First-principles data

Sc-Ga compound ScGa (space group Cmcm, orthorhombic) by r2SCAN (remark: doubtful: two programs disagree under PBEsol) => average nearest-neighbour interatomic distance 2.698 angstrom, cell parameter a 4.049 angstrom, unit cell dimension b 10.17 angstrom, unit cell dimension c 3.869 angstrom; vs observed: a = 4.022, b = 10.205, c = 3.895 Å (on the paper's own axes)
BaIrRhO$_6$ (barium iridium rhodium oxide) (space group P312, trigonal), uniaxially strained by +1% along [0001], zero transverse strain by HSE06 => strain energy per atom 0.447 meV/atom, stress along the uniaxial loading direction (positive for tension) 0.977 GPa
MgTa$_2$C (magnesium tantalum carbide) (space group R$\bar{3}$m, rhombohedral) by r2SCAN+SOC => volume 16 Å³ per atom
ZrSn$_2$S$_4$Se$_2$ (space group Cm, monoclinic), biaxial ε$_∥$ = +0.75%, (010) plane by HSE06+D3(BJ) => volume 23 Å³ per atom
W-Ni compound W$_4$Ni$_3$ (space group P6/mmm, hexagonal) by PBEsol => near-Fermi-level density of states (DOS, window half-width ≈ 0.2 eV) 1.135 states/eV per atom, G$_{VRH}$ 82.84 GPa, Hill-averaged Young's modulus 227.5 GPa, elastic constant C$_{11}$ 407.1 GPa, elastic constant C$_{12}$ 329.9 GPa, elastic constant C$_{13}$ 153.8 GPa
K-Cd-Bi compound K$_4$CdBi$_2$ (space group R$\bar{3}$m, rhombohedral) by PET-OMAD-S (machine-learned potential) (remark: without LO-TO splitting) => highest phonon wavenumber at q = 0 (without LO–TO splitting) 195 cm^-1
Ru2RhAl3 (space group Cmmm) by OFR2 => volume 13 Å³ per atom
AlB2-type HfB$_2$ by r2SCAN => volume 10 Å³ per atom; vs observed: volume 9.90 Å³/atom (diffraction)
Mg$_7$BeSe$_8$ (magnesium beryllium selenide) (space group P3m1, trigonal) by PET-OMat-S+D3(BJ) (machine-learned potential) => volume 25 Å³ per atom
CdO (cadmium oxide) (space group I4/m, tetragonal), +1.2% [100] uniaxial strain by HSE06 => volume 19 Å³ per atom; vs observed: unstrained CdO (Fm-3m): volume 12.95 Å³/atom (diffraction)
Ru2Si (space group Fm-3m), at 8 GPa by r2SCAN => lowest zone-center optical phonon frequency (negative if imaginary) 208.6 cm^-1
BeCu$_2$SiS$_4$ (space group I$\bar{4}$2m, tetragonal) by PBEsol => volume 16 Å³ per atom
Cu2CdPbSTe3 (space group Cm) by PBEsol => volume 28 Å³ per atom
Pt-Pd compound PtPd$_2$ (space group P$\bar{3}$m1, trigonal) by HSE12 => near-Fermi-level density of states (DOS, window half-width ≈ 0.4 eV) 1.084 states/eV per atom
NiPdIn4 (space group P4/mmm) by r2SCAN => density 8.366 g/cc, average nearest-neighbour interatomic distance 2.695 angstrom, mean bond length at the Pd site for 8-fold coordination 2.759 angstrom, mean bond length at the Ni site for 8-fold coordination 2.682 angstrom
Sc-In compound Sc$_7$In (space group Fm$\bar{3}$m, cubic) by SOGGA => formation energy -0.1 eV atom⁻¹